Simulation summary

rutile SnO2 (P42/mnm), -0.75% biaxial strain in the (001) plane
functional: PET-MAD-S 1.6 (machine-learned potential)
κl,avg (300 K): 43.35 W/mK
lattice thermal conductivity κ⊥ (normal to c) at 300 K: 37.03 W/mK
κL,c(300 K): 55.99 W/mK
mean κ_lat of the monoisotopic crystal at T = 300 K: 45.92 W/mK
measured: unstrained SnO2 (P42/mnm): thermal conductivity = 30.3 W/(m K) (ceramic, 311 K, 98% SnO2, bulk density 6.62 g/cm3); unstrained SnO2 (rutile, P42/mnm): thermal conductivity = 55 W/(m K) (in the basal plane); unstrained SnO2 (tetragonal, P42/mnm): thermal conductivity = 51.4 W/(m K) (single crystal, along c, 298 K, laser flash)

hexagonal close-packed elemental ruthenium
functional: DFT (LDA)
cell volume per atom: 13.1 Å³/atom
measured: volume = 13.57 Å³/atom (diffraction)

GeO2 (Cc)
functional: HSE06@PBE
theoretical direct band gap: 5.494 eV
measured: GeO2 (rutile, P42/mnm): band gap = 4.6 eV

3C-carborundum, under biaxial strain of -2.4% in the (001) plane
functional: HSE06@PBE
theoretical direct band gap: 5.757 eV
measured: unstrained SiC (cubic, F-43m): smallest direct gap = 6.0 eV (300 K)

HfWC (P3m1)
functional: DFT-PBEsol
mass density: 15.04 g/cm3
mean distance to the closest neighbouring atom: 2.171 Å
unit cell dimension a: 3.093 Å
lattice parameter c: 4.989 Å
average distance from the W site to its 3 nearest neighbors: 2.139 Å

sphalerite-type cadmium(II) telluride, under biaxial strain of -1.2% in the (001) plane
functional: DFT-PBEsol
K0: 43 GPa
measured: unstrained CdTe (F-43m): bulk modulus = 42.4 GPa

AuPd2AgSn2 (P-3m1)
functional: PET-MAD-S 1.6 (machine-learned potential)
enthalpy of formation: -0.22 eV atom⁻¹

In3P2As (I-4m2)
functional: DFT (LDA)
remark: doubtful: the gap is so narrow that the bands may be inverted
average electron effective mass: 0.02 m₀

zinc-blende indium monophosphide (F-43m), -1.2% uniaxial strain parallel to [110]
functional: PBE+D3
average electron effective mass: 0.05 m₀
measured: unstrained InP (F-43m): electron mass = 0.077 m_e (conductivity)

β-BaCu2S2
functional: DFT-r2SCAN
enthalpy of formation: -1.13 eV atom⁻¹

defect chalcopyrite mercury gallium telluride (I-4)
functional: DFT (LDA)
directionally averaged hole effective mass (harmonic mean): 0.144 m₀

NaYSe2 (R-3m)
functional: DFT-PBEsol
elastic modulus C33: 58.23 GPa
elastic modulus C44: 23.35 GPa
Poisson's ratio (Hill): 0.236
longitudinal wave speed cL in a polycrystal: 4.134 km s⁻¹
polycrystalline shear wave velocity: 2.429 km s⁻¹
ΘD (elastic): 274.3 K

ScAlN2 (P3m1), under biaxial strain of +1.2% in the (0001) plane
functional: DFT-HSE06
theoretical Eg: 4.41 eV

rock-salt lithium hydride
functional: PET-OMAD-S (machine-learned potential)
longitudinal wave speed cL in a polycrystal: 10.18 km s⁻¹
polycrystalline shear wave velocity: 6.668 km s⁻¹
ΘD (elastic): 1097 K
measured: longitudinal speed of sound = 10.05 km/s (polycrystal, 298 K, 7Li isotope, ultrasound), transverse speed of sound = 6.83 km/s (polycrystal, 298 K, 7Li isotope, Voigt average of single-crystal constants, ultrasound), Debye temperature = 953 K (0 to 300 K, calorimetric, 7Li isotope, average over 0-300 K)

BAl2P3 (P3m1)
functional: r2SCAN+D3(BJ)
theoretical direct band gap: 1.606 eV

InGaAlP3 (P3m1)
functional: GFN1-xTB (tight binding)
cell volume per atom: 23.2 Å³/atom

TiSiC2 (R3m)
functional: MACE-MPA-0 (machine-learned potential)
cell volume per atom: 11.8 Å³/atom

GaAl2P2Sb (P3m1), +3% uniaxial strain along [0001]
functional: DFT-PBEsol
E(ε) − E(0): 7.991 meV/atom
uniaxial stress (tension positive): 3.765 GPa

hcp metallic silver (P6_3/mmc), relaxed from hcp
functional: MACE-MPA-0 (machine-learned potential)
cell volume per atom: 18.0 Å³/atom
measured: volume = 17.81 Å³/atom (diffraction)

HfPdPb (F-43m), at the lattice parameters of HfPdSn
functional: GW (G₀W₀@PBE)
theoretical Eg: 0.62 eV

ScGaAl2N4 (P-42m), +3.6% biaxial strain in the (001) plane
functional: DFT-PBE
cell volume per atom: 12.2 Å³/atom

CuAu-ordered GaAlAs2 (P-4m2), +1.6% uniaxial strain parallel to [001]
functional: DFT-PBEsol
theoretical direct band gap: 0.946 eV

sphalerite zinc monoselenide
functional: PET-MAD-S 1.6 (machine-learned potential)
κl,avg (300 K): 21.91 W/mK
mean κ_lat of the monoisotopic crystal at T = 300 K: 23.32 W/mK
measured: thermal conductivity = 0.19 W/(cm K) (300 K, lattice part)

Ta2VN3 (P-6)
functional: DFT-r2SCAN
Voigt–Reuss–Hill shear modulus: 180.5 GPa
Hill-averaged Young's modulus: 450.7 GPa
elastic modulus C11: 527.4 GPa
elastic modulus C12: 218.7 GPa
elastic modulus C13: 134.2 GPa
elastic modulus C33: 660.4 GPa